First-principles data

AgGa2AsTe2 (I-4m2, #119) was studied in r²SCAN+SOC (remark: doubtful: the gap is so narrow that the bands may be crossed or inverted), where its computed smallest direct gap equals 0.082 eV.
CoFeTaSi (F-43m, No. 216) was studied in DFT-r2SCAN, where its net magnetic moment equals 0.50 μB/atom.
Within DFT-PBEsol, SnSrCs$_{2}$Cl$_{6}$ (Fm-3m, No. 225) is found to have a formation energy of -1.91 eV/atom.
Pt$_{2}$Sc (I4/mmm, No. 139) was studied in DFT-r2SCAN, where its density of states within about 0.2 eV of the Fermi level equals 0.618 states/eV per atom, its mean Fermi velocity equals 3.678 10⁵ m/s, its Drude plasma energy (mean over directions) equals 4.277 eV, its Drude plasma energy (in the basal plane) equals 3.929 eV, its Drude plasma energy (along c) equals 4.899 eV and its resistivity times mean free path, ρλ (mean over directions) equals 12.48 10⁻¹⁶ Ω m².
Ru$_{4}$Mo$_{3}$Ti (P-6m2, No. 187) was studied in OFR2, where its volume equals 14.4 Å³/atom.
Ge2SSeTe2 (P3m1) was studied in DFT (LDA), where its density of states within about 0.2 eV of the Fermi level equals 0.746 states/eV per atom.
AlV$_{2}$C MAX phase (uniaxial strain ∥ [1-100]: +4.5%) was studied in DFT-r2SCAN, where its mean transverse strain equals -0.914 %.
KRb3Fr2H6 (Cm) was studied in DFT-PBEsol, where its transverse speed of sound in a polycrystal equals 1.508 km/s, its elastic Debye temperature equals 164.6 K and its hole mass (harmonic mean over directions) equals 0.672 m_e.
BeGeN$_{2}$ (I-42d, No. 122) (biaxially strained by +2.4% in the (001) plane) was studied in DFT-HSE06, where its computed smallest direct gap equals 4.226 eV. In experiments on unstrained BeGeN2 (Pmc21), the band gap is 4.9 eV (powder, diffuse reflectance).
MgSeO$_{4}$ (Cmcm, No. 63) was studied in DFT-PBEsol, where its formation energy equals -1.48 eV/atom. In experiments on MgSeO4 (phase not stated), the formation enthalpy is -968.51 kJ/mol (298 K).
Within DFT-PBEsol, In$_{3}$Ti$_{5}$ (Cmmm, No. 65) is found to have an elastic Debye temperature of 334.8 K.
Within DFT-PBEsol, YScIn2N4 (P4mm) (remark: doubtful) is found to have a mean electronic relative permittivity of 10.08 and a long-wavelength refractive index (mean over directions) of 3.175.
Al$_{5}$PAsSb$_{3}$ (R3m, No. 160) was studied in PET-OMat-S (machine-learned potential), where its elastic constant C44 equals 28.06 GPa, its Poisson's ratio (Hill average) equals 0.262, its Vickers hardness (empirical estimate) equals 4.764 GPa, its longitudinal speed of sound in a polycrystal equals 5.110 km/s, its transverse speed of sound in a polycrystal equals 2.902 km/s and its elastic Debye temperature equals 320.7 K.
Within HLE16, Pb$_{2}$MgS$_{2}$Se (I4/mmm, No. 139) (at 2 GPa) is found to have a computed band gap of 1.91 eV.
NiAs-type NbS (P63/mmc) was studied in DFT-PBEsol, where its density of states within about 0.4 eV of the Fermi level equals 0.601 states/eV per atom.
Sn$_{2}$GaCd (P4/mmm, No. 123) was studied in DFT-r2SCAN (remark: doubtful), where its density of states within about 0.2 eV of the Fermi level equals 0.448 states/eV per atom and its mean Fermi velocity equals 11.15 10⁵ m/s.
Within optB88-vdW, SnCuHf (F-43m, No. 216) is found to have a density of states within about 0.2 eV of the Fermi level of 0.519 states/eV per atom and a mean Fermi velocity of 5.475 10⁵ m/s.
Within DFT-PBEsol, AlGaTe$_{3}$ (R32, No. 155) is found to have an elastic constant C33 of 91.61 GPa, an elastic constant C44 of 11.78 GPa, a Poisson's ratio (Hill average) of 0.365, a longitudinal speed of sound in a polycrystal of 3.631 km/s, a transverse speed of sound in a polycrystal of 1.672 km/s and an elastic Debye temperature of 187.2 K.
Li$_{3}$NaO$_{2}$ (Pn-3m, No. 224) was studied in mBJ (remark: doubtful), where its hole mass (harmonic mean over directions) equals 2.148 m_e.
infinite-layer NiLaO$_{2}$ (biaxially strained by -3% in the (100) plane) was studied in MN15-L, where its density of states within about 0.2 eV of the Fermi level equals 0.142 states/eV per atom, its spin polarisation near the Fermi level equals -27.88 % and its largest spin moment on one atom equals 1.076 μB.
GaSi2Ge (R3m) was studied in DFT (LDA), where its formation energy equals 0.34 eV/atom.
Zn$_{5}$MgO$_{6}$ (P-3m1, No. 164) (uniaxial strain ∥ [0001]: +0.5%) was studied in DFT-PBEsol (remark: doubtful), where its static dielectric constant equals 23.3.
Within DFT-r2SCAN, Na$_{4}$CsH$_{5}$ (C2/m, No. 12) is found to have a volume of 18.3 Å³/atom.
GeSn6C (P3m1) (+2.4% biaxial strain in the (0001) plane, other dimensions held) was studied in GFN1-xTB (tight binding), where its energy relative to the unstrained cell equals 11.99 meV/atom and its mean in-plane stress, positive in tension equals 2.910 GPa.
SnSH$_{2}$ (Cm, No. 8) (cell parameters taken from GeSH$_{2}$) was studied in r²SCANh, where its computed smallest direct gap equals 3.107 eV.
Within MACE-MPA-0 (machine-learned potential), RhIrMo$_{2}$ (P4/mmm, No. 123) is found to have a bulk modulus of 311 GPa.
HgCs$_{2}$Se$_{2}$ (I4/mmm, No. 139) was studied in DFT-PBEsol, where its formation energy equals -0.86 eV/atom.
Within DFT-r2SCAN, tetragonal TiPbO$_{3}$ (-3.6% axial strain along [100] at fixed cross-section) is found to have a mean distance to the nearest neighbour of 1.983 Å, a shortest distance from Pb to its first shell of neighbours of 2.487 Å and a longest distance from Pb to its first shell of neighbours of 2.743 Å.
Within DFT-HSE06, TaHfYO$_{6}$ (P4$_{2}$nm, No. 102) is found to have a computed band gap of 5.11 eV.
Gd2BiO2 (I4/mmm) (+2% biaxial strain in the (001) plane) was studied in CHGNet 0.3.0 (machine-learned potential), where its volume equals 21.3 Å³/atom.
Within rVV10, NbS$_{2}$ (R-3m, No. 166) is found to have a volume of 20.4 Å³/atom.
Within DFT-PBEsol, SnCs$_{2}$Cl$_{5}$Br (I4mm, No. 107) is found to have an elastic constant C33 of 16.37 GPa, an elastic constant C44 of 7.33 GPa, a Poisson's ratio (Hill average) of 0.264, a longitudinal speed of sound in a polycrystal of 2.250 km/s, a transverse speed of sound in a polycrystal of 1.274 km/s and an elastic Debye temperature of 133.3 K.